First-principles data

compound; space group; system; functional; remark; ω_max(Γ) [cm⁻¹]; experiment
vacancy-ordered double perovskite Cs2PbCl6; Fm-3m; at 6 GPa; GGA-PBE; without LO-TO splitting; 291; -
barium indium niobate; Fm-3m; -; GGA-PBEsol; without LO-TO splitting; 795; -
Ca2AsCl; P3m1; -; PET-MAD-S 1.6 (machine-learned potential); without LO-TO splitting; 244; -
Ga2AlSbAs2; P3m1; uniaxial strain ∥ [11-20]: -3%, transverse dimensions constant; GGA-PBE; without LO-TO splitting; 364; -
YGaN2; P4/mmm; -; PET-MAD-S 1.6 (machine-learned potential); without LO-TO splitting; 559; -
CsCu3S2; P-3m1; uniaxial strain ∥ [1-100]: -4.5%, transverse dimensions constant; GGA-PBE; without LO-TO splitting; 424; -
anti-NiAs-type niobium mononitride; -; -; r²SCAN; without LO-TO splitting; 664; -
ordered Hg0.25Zn0.75S; P-4m2; (001) biaxial strain, ε = +1.2%; GGA-PBEsol; without LO-TO splitting; 313; -
rocksalt scandium antimonide; -; -; r²SCAN+rVV10; without LO-TO splitting; 216; -
ordered Cd0.5Hg0.5Te; P3m1; uniaxially strained by -0.5% along [11-20]; PET-OMAD-S (machine-learned potential); without LO-TO splitting; 143; -
Cu2CaSnSe4; I-42m; -; MACE-MPA-0 (machine-learned potential); without LO-TO splitting; 215; -
LaTiY2O6; P3m1; -; SevenNet-l3i5 (machine-learned potential); without LO-TO splitting; 531; -
gallium(II) selenide; C2/m; -; PET-OMat-S+D3(BJ) (machine-learned potential); without LO-TO splitting; 292; GaSe (ε, P-6m2): highest zone-centre phonon 307.8 cm⁻¹ (single crystal, 298 K, A1', highest Raman-active mode, Raman scattering)
alpha-molybdenum disilicide; -; uniaxially strained by -1.2% along [001]; GGA-PBE; without LO-TO splitting; 440; unstrained MoSi2 (I4/mmm): highest zone-centre phonon 440 cm⁻¹ (Raman scattering)
zinc germanium nitride; R3m; -; PET-OMat-S (machine-learned potential); without LO-TO splitting; 732; ZnGeN2 (Pna21): highest zone-centre phonon 785.9 cm⁻¹ (single crystal, polarized micro-Raman)
marcasite FeS2; Pnnm; +1.6% uniaxial strain along [001], other dimensions held; GGA-PBE; without LO-TO splitting; 456; unstrained FeS2 (Pnnm): highest zone-centre phonon 455 cm⁻¹ (Raman scattering)
Ni4GeSi3; Pm; -; PET-OMat-S (machine-learned potential); without LO-TO splitting; 391; -
ordered AlAs0.5Sb0.5; R3m; uniaxially strained by +2% along [11-20]; PET-MAD-S 1.6 (machine-learned potential); without LO-TO splitting; 352; -
YLuO3; P3m1; -; GGA-PBEsol; without LO-TO splitting; 524; -
2H-elemental silver; -; (0001) biaxial strain, ε = -0.75%; PET-OMat-S (machine-learned potential); without LO-TO splitting; 155; -
ordered HgS0.25Se0.75; P3m1; -; PET-OMat-S (machine-learned potential); without LO-TO splitting; 228; -
1T-tin(IV) selenide; -; under 8 GPa pressure; PBE+rVV10L; without LO-TO splitting; 242; -
Bi2S2Se; P-3m1; -; PBE+D3(BJ); without LO-TO splitting; 215; -
Ba3SeTe2; P-6m2; -; GGA-PBE; without LO-TO splitting; 135; -